Simulation summary

Formula; Symmetry; Case; Theory; Theoretical direct band gap [eV]; measured
ordered AuAlSe1.5Te0.5; C2; -; r2SCANh+SOC; 1.918; -
orthorhombic ZrMo2O8; -; +1% [001] uniaxial strain; r2SCAN+SOC; 3.763; -
ScVO4; P2/c; at 3 GPa; DFT-PBEsol; 2.086; ScVO4 (I41/amd) at ambient pressure: optical gap = 3.49 eV (77 K, lowest band of the luminescence excitation spectrum)
Ca4SeS2Te; Pmmm; -; BEEF-vdW; 2.072; -